trigonal Bi2Mg2Ca(0001) surface (P-3m1, trigonal), 22.8 Å film / PBEsol / mean nearest-neighbour distance: 2.958 Å / extent of the slab's atomic coordinates along the surface normal: 20.32 Å / minimum distance between any two atoms: 2.810 Å
zinc-blende GaAs / PBEsol / mean atomic volume: 23.0 A^3/atom; vs expt.: volume = 22.59 Å³/atom (diffraction)
tetragonal Cu2NI(100) surface (I-4m2, tetragonal), 3.5 Å film / PET-OMAD-S (machine-learned potential) / surface energy σ: 0.43 J m-2
orthorhombic Mo2W2Nb (Fmm2, orthorhombic) / PET-OMat-S (machine-learned potential) (remark: without LO-TO splitting) / highest-frequency Γ mode without LO–TO splitting: 236 cm^-1
BaSrTiO4 (I4mm), (100) surface, 9.8 Å film / r²SCAN (remark: doubtful: it includes the strain energy of another functional's geometry) / surface energy σ: 1.06 J m-2
PdAuSn8 (C222), (010) surface, 5.8 Å film / PBEsol / work function φ: 4.20 eV
tetragonal Ga4Ti2Y (I4/mmm, tetragonal) / PBEsol / electronic density of states near the Fermi level (within about 0.4 eV): 0.807 states/eV per atom
rhombohedral InGaSbBi (R3m, rhombohedral) / PET-MAD-S 1.6 (machine-learned potential) / softest optical mode frequency at q = 0 (negative if unstable): 37.21 cm^-1
rhombohedral Nb2Ta2C3 (R3m, rhombohedral), molybdenum on the niobium site (3-fold site), 1 in 8 / LDA (remark: doubtful: it includes the strain energy of another functional's geometry) / energy of substitution: 0.70 eV
Cs4F2ICl (P4/m) / PBE+D3(BJ) / calculated maximum gap around the Fermi energy: 3.304 eV / calculated E_LUMO − E_HOMO: 3.304 eV
monoclinic PbSnGeSiO8 (P2, monoclinic) / SevenNet-l3i5 (machine-learned potential) / enthalpy of formation: -1.52 eV per atom
orthorhombic NiCo2Ti3Si3(110) surface (Amm2, orthorhombic), 6.9 Å film / RPBE / calculated E_g: 0.00 eV
TaS2, neutral vacant sulfur site in a sheet, 36-atom cell, S-rich / MACE-MPA-0 (machine-learned potential) / defect formation energy: 2.54 eV
PdNiGeSi (Pmn21), (100) surface, 5.2 Å film / PW91 / electronic density of states near the Fermi level (within about 0.2 eV): 0.422 states/eV per atom
orthorhombic TiHf3N4 (Pmm2, orthorhombic), neutral vacant nitrogen site (next to 5 Hf and 1 Ti), 32-atom cell / PBE / avg. 1NN radial relaxation around the defect (+ outward, − inward): 0.037 Å / maximum displacement of a host atom from its unrelaxed position: 0.081 Å
NbTaC, thin film exposing the (11-20) face, about 9 Å thick, with Hf for the outermost Ta / PBEsol / mean nearest-neighbour distance: 2.118 Å / geometric thickness (center to center of the outermost atoms): 7.805 Å / shortest interatomic distance between a substituted site and the remainder of the film: 2.153 Å
trigonal Sc2YN3(10-10) surface (P-3m1, trigonal), 5.6 Å film / PW91 (remark: doubtful: it includes the strain energy of another functional's geometry) / surface energy σ: 3.15 J m-2
orthorhombic MoWSe4 (Pmmn, orthorhombic), 2D form, 1 layer / HSE06@PBE / electron affinity χ: 3.32 eV
monoclinic Bi4S4ICl3 (Pm, monoclinic) / r²SCAN+D3(BJ) / ρ: 6.087 g/cm^3 / mean nearest-neighbour distance: 2.727 Å / a: 8.190 Å / b: 4.038 Å / lattice constant c: 9.879 Å / cell angle beta (conventional cell): 91.09 °
InSb-I(110) surface, 14.1 Å film / PBE+D3(BJ) (remark: doubtful: it includes the strain energy of another functional's geometry) / surface energy σ: 0.53 J m-2
rhombohedral GaIn2Sc2N5 (R3m, rhombohedral), neutral nitrogen self-interstitial, 30-atom cell / PBE0 / calculated maximum gap around the Fermi energy: 1.280 eV / calculated E_LUMO − E_HOMO: 0.000 eV / total spin magnetic moment of the cell: 1 μ_B / maximum spin magnetic moment on a single atom: 0.176 μ_B
TaC (F-43m), (110) surface, 10.1 Å film / LDA / electronic density of states near the Fermi level (within about 0.2 eV): 0.434 states/eV per atom
triclinic NbTaPN (P1, triclinic) / RPBE (remark: doubtful: it includes the strain energy of another functional's geometry) / enthalpy of mixing ΔH_mix from the Imm2 end members TaNbP2 and TaNbN2: 321.2 meV atom⁻¹
w-BN / PBE0 / calculated maximum gap around the Fermi energy: 7.324 eV / calculated E_LUMO − E_HOMO: 7.324 eV; vs expt.: BN (h-BN, P63/mmc): band gap = 6.1 eV
MgCdSe2 (R3m), (11-20) surface, 8.5 Å film / PBEsol / ionization potential: 6.02 eV
trigonal CuI (P3m1, trigonal), 2D form, 2 layers / PBE+D3(BJ) / hole conductivity effective mass (directional harmonic mean): 0.503 m_e
layered perovskite Cs3Sb2Br9 / HSEsol / calculated maximum gap around the Fermi energy: 2.544 eV / calculated E_LUMO − E_HOMO: 2.544 eV; vs expt.: optical gap = 2.31 eV (layered vacancy-ordered perovskite, powder, UV-vis reflectance)
graphite (C) (P63/mmc), sheet, 4 layers / rev-vdW-DF2 / cleaving energy: 0.37 J m-2
orthorhombic MoWO5 (Amm2, orthorhombic) / PET-OMat-S (machine-learned potential) / mean atomic volume: 14.1 A^3/atom
trigonal HfSTe (P3m1, trigonal), 2D form, 2 layers / LDA / electronic density of states near the Fermi level (within about 0.2 eV): 0.232 states/eV per atom
tetragonal AlCoAg (I4mm, tetragonal) / PBEsol / enthalpy of formation: -0.10 eV per atom
monoclinic BiSb3SeTe5 (Cm, monoclinic), neutral antimony self-interstitial, 30-atom cell, from the pure elements / MACE-MPA-0 (machine-learned potential) (remark: doubtful: it includes the strain energy of another functional's geometry) / defect formation energy: 1.92 eV